formula; space group; case; functional; remark; result; observed
tetragonal Pb15NiS32; I4; -; HSEsol; -; ΔHf -0.3 eV per atom; -
cubic Sr3Bi2Si3S12 (1 0 0); Ia-3d; -; r2SCAN+rVV10; may be polar; E_surf 0.7 J/m²; -
orthorhombic Sc2Se; Pnma; -; DFT (r2SCAN); -; ΔHf -1.1 eV per atom; -
orthorhombic ordered Mg1.5Hg0.5OF2; Ibca; -; hybrid DFT (HSE06); -; "calculated direct gap Eg^dir 5.17 eV; density 5.11 g/cm³; decomposition energy ΔEd (compound minus competing phases) 100 meV/atom"; -
cubic Tm4RhIn; F-43m; -; DFT (r2SCAN); -; "density 9.88 g/cm³; decomposition energy ΔEd (compound minus competing phases) -12 meV/atom; DOS(EF) 0.37 per eV per atom"; -
Sr4Bi2Se; I-42d; -; DD-r2SCANH with spin-orbit coupling; -; offset of the lowest direct gap above the band gap computed with DD-r²SCANH 0.00 eV; -
SnSbSe2S2; P-3m1; (0001) surface; r2SCAN+rVV10; -; E_surf 0.1 J/m²; -
monoclinic Cu2SiSe3; Cc; -; r2SCAN+rVV10; -; bulk elastic modulus 76 GPa; -
triclinic ordered Ta0.5Nb0.5S3; P-1; -; r2SCAN+rVV10; -; calculated Eg 0.4 eV; -
TaN; P-62m; -; DFT (r2SCAN); -; "density 14.25 g/cm³; decomposition energy ΔEd (compound minus competing phases) -108 meV/atom; E_coh 7.73 eV per atom; DOS(EF) 0.08 per eV per atom"; density = 14.36 g/cm³ (hexagonal, theoretical (X-ray) density), cohesive energy = 7.8 eV per atom (hexagonal, atomization enthalpy at 298 K, thermochemical cycle)
Th2HfC2Se2; I41/acd; -; DFT (r2SCAN); -; ΔHf -1.3 eV per atom; -
orthorhombic CeRh2As; Pnma; -; DFT (r2SCAN); -; volume 18 Å³ per atom; -
tetragonal ZnSiAs2 (1 0 2); P-42c; -; DFT (r2SCAN); may be polar; E_surf 0.8 J/m²; -
LiAsTeO6; P312; -; DFT (r2SCAN); -; "elongation of the Wulff shape 1; ECS flatness 3.8; surface area fraction of the dominant form on the equilibrium crystal shape 56 %; area-averaged γ of the equilibrium crystal shape (ECS) 0.54 J/m²; energy of formation of a 5 nm nanocrystal -1.308 eV per atom; particle sphericity from the Wulff construction 0.71"; -
KAlTe2; Fdd2; (010) surface, against: water; band alignment in G0W0 (on r2SCAN's bands); -; "G₀W₀ ionisation potential (IP) 6.11 eV; EA (G0W0) 2.45 eV; height of the G0W0 conduction band minimum above the proton reduction level at pH 7 1.58 eV; hole driving force for water oxidation (G0W0, pH 7) 0.85 eV; limiting driving force for water splitting at pH 7 on the most stable surface (G0W0) 0.85 eV"; -
trigonal SrZn2N2; P-3m1; -; hybrid DFT (HSE06); -; "calculated direct gap Eg^dir 1.65 eV; calculated Eg (with SOC) 1.65 eV; density 6.09 g/cm³; decomposition energy ΔEd (compound minus competing phases) 14 meV/atom"; band gap = 1.6 eV (powder)